Compound	Symmetry	Case	experimental value	Method	Remark	Result
cubic GaRhLi₂	F4̄3m, no. 216	(110) surface plane, 4.2 Å thick film	-	DFT-PBE	-	near-Fermi-level density of states (DOS, window half-width ≈ 0.2 eV) 0.448 states/eV per atom
Si6Sn5Ge	P31m	-	-	PBE0	-	calculated E_gap 1.3 eV
cubic K₂SiF₆	-	-	optical gap = 9.6 eV (powder, 7.3 K, exciton peak in synchrotron VUV luminescence excitation spectrum)	HSE06@PBE	-	calculated E_gap 9.9 eV
triclinic AlIn₄Sb₄As	P1, no. 1	-	-	DFT-PBE	-	mean atomic volume 34 Å³/atom
rhombohedral ZnK₄P₂	R3̄m, no. 166	-	a = 5.664, c = 26.101 Å (diffraction)	DFT-PBEsol	-	a-axis lattice constant 5.577 Å; length of lattice vector c 25.91 Å; theoretical density 2.025 g/cc; average nearest-neighbour interatomic distance 2.809 Å; separation of the closest pair of atoms 2.195 Å
Co	-	(110) film, about 9 Å thick	-	DFT-PBE	-	net spin moment 1.7 μB per atom
hexagonal Gd2O3	P-3m1	-	-	DFT-PBEsol	-	highest spin moment of any atom 6.878 Bohr magnetons
Cd5SSe4	Imm2	-	-	Stillinger-Weber (force field)	-	VRH shear modulus G 33.04 GPa; Young's modulus (Voigt–Reuss–Hill average) 82.57 GPa; Poisson's ratio νH in the Hill approximation 0.250; polycrystalline longitudinal sound velocity 4.213 km s⁻¹; transverse sound velocity vt of the polycrystalline aggregate 2.434 km s⁻¹; elastic Debye temperature θD 267.8 K
rhombohedral Ni₂Fe₃	R3̄m, no. 166	(0001) surface plane, 12.1 Å thick film	-	DFT-PBEsol	-	surface energy per unit area 2.6 J m⁻²
tetragonal IrK₄O₄	I4/m, no. 87	neutral oxygen vacancy (V_O), 36-site supercell	-	DFT-PBEsol	-	calculated largest energy gap near the Fermi level 0.272 eV; calculated energy gap between occupied and unoccupied states 0.000 eV
tetragonal ordered Zr₀.₂Ti₀.₈N	I4/mmm, no. 139	(110) surface plane, 6.4 Å thick film	-	PET-MAD-S 1.6 (machine-learned potential)	-	surface energy per unit area 1.3 J m⁻²
monoclinic NiPdGe₂	P2₁/m, no. 11	(010) surface plane, 7.0 Å thick film	-	BLYP	-	work function Φ 4.2 eV
Cd3S2Se	P3m1	neutral Cd vacancy (next to 3 S and 1 Se), 24-atom cell, from the pure elements	-	DFT-PBE	doubtful: it includes the strain energy of another functional's geometry	defect formation energy 3.4 eV
cubic Al₁₂Mo	Im3̄, no. 204	(001) surface plane, 3.8 Å thick film	-	DFT-PBE	-	surface energy per unit area 1.2 J m⁻²
brizziite (NaSbO₃)	-	-	a = 5.33, c = 15.98 Å (E2_2 (ilmenite type)), density = 4.8 g/cm³ (powder, commercial grade, about 95% pure)	DFT-PBEsol	-	a-axis lattice constant 5.335 Å; length of lattice vector c 16.02 Å; theoretical density 4.863 g/cc; average nearest-neighbour interatomic distance 2.063 Å; mean Na–neighbor distance (6 nearest neighbors) 2.439 Å
trigonal TiO₂	P3₁21, no. 152	(101̄1) surface plane, 3.9 Å thick film	TiO2 (phase not stated): ionisation energy = 7.3 eV	WC	-	VBM depth below vacuum 7.5 eV
SnSi2Ge3N8	Pm	-	-	DFT-PBEsol	-	harmonic mean of the directional hole effective masses 1.422 m0; energy relative to the composition-weighted average of SnGe₅N₈ and SnSi₅N₈ in their Pm forms -2.726 meV atom⁻¹
TeSe	C2	-	-	r2SCAN+D3(BJ)	-	theoretical density 5.635 g/cc; average nearest-neighbour interatomic distance 2.606 Å; a-axis lattice constant 13.33 Å; b lattice parameter 4.398 Å; length of lattice vector c 7.566 Å; angle between the a and c axes of the conventional cell 124.6 degrees
PbSrCl₄	-	(112̄0)-oriented film, thickness ≈ 8 Å, indexed as {110} in the underlying cubic cell, Ge substituted for the outermost Pb	-	DFT (LDA)	-	VBM depth below vacuum 6.4 eV
In	I4/mmm	(110) surface, 9.7 Å film	In (I4/mmm): work function = 4.2 eV (clean surface in vacuum)	DFT (LDA)	-	work function Φ 4.0 eV
hexagonal Ti₂OSSe	P6̄m2, no. 187	neutral titanium vacancy (V_Ti) (3-fold site), 30-site supercell	-	vdW-DF-C09	-	near-Fermi-level density of states (DOS, window half-width ≈ 0.4 eV) 0.469 states/eV per atom
SnSiO4	Cmmm	(010) surface, 13.0 Å film	-	PBEsol+D3	-	VBM depth below vacuum 7.3 eV
rhombohedral Ru₃TiO₈	R3̄, no. 148	neutral oxygen vacancy (V_O) (next to 3 Ru), 24 atoms per supercell, pure elements as reference	-	DFT-PBEsol	-	defect formation energy 3.9 eV
rhombohedral ordered Mg₀.₂Zn₀.₈O	R3̄m, no. 166	neutral magnesium vacancy (V_Mg), 40 atoms per supercell, pure elements as reference	-	DFT-PBEsol	-	defect formation energy 6.9 eV
monoclinic ordered GeAs₀.₅P₀.₅	Cm, no. 8	-	-	DFT (LDA)	doubtful: the gap is so narrow that the bands may be inverted	harmonic mean of the directional hole effective masses 0.291 m0
InSb	-	(110)-oriented film, ~12 Å thick, outermost Sb replaced by P	-	DFT-PBEsol	-	average nearest-neighbour interatomic distance 2.680 Å; vertical distance between the top and bottom atoms 9.002 Å; distance from a substituted site to the nearest host atom in the film 2.552 Å
monoclinic IrTiSi₂	P2₁/m, no. 11	neutral iridium-on-silicon antisite defect (Ir_Si) (6-fold site), 32 atoms per supercell, pure elements as reference	-	DFT-PBEsol	-	defect formation energy 0.7 eV
orthorhombic Ga₄Ba₇As₉	Pmmn, no. 59	-	-	DFT-PBE	doubtful: it includes the strain energy of another functional's geometry	E_f -0.9 eV per atom
SnSi5C4Ge2	P3m1	neutral Si vacancy (site 3 of 5), 36-atom cell	-	GFN1-xTB (tight binding)	-	near-Fermi-level density of states (DOS, window half-width ≈ 0.4 eV) 0.109 states/eV per atom
wurtzite Si₀.₅Ge₀.₅	P6₃mc, no. 186	(112̄0) surface plane, H-terminated 5.9 Å slab	-	HSE06@PBE	-	calculated direct gap Eg,dir 3.266 eV
Bi₃SbS₃Te₃	-	neutral sulfur vacancy (V_S) (next to 5 Bi and 1 Sb) in a sheet, 20-site supercell	-	RPBE	doubtful	electron affinity χ 4.4 eV
BaNaP6	Cm	Ta substituting for Na, 1 in 4	-	DFT-PBE	-	a-axis lattice constant 9.194 Å; b lattice parameter 7.246 Å; length of lattice vector c 6.279 Å; average of the 4 shortest interatomic distances from the doping site 2.539 Å; change in cell volume per atom 2.164 %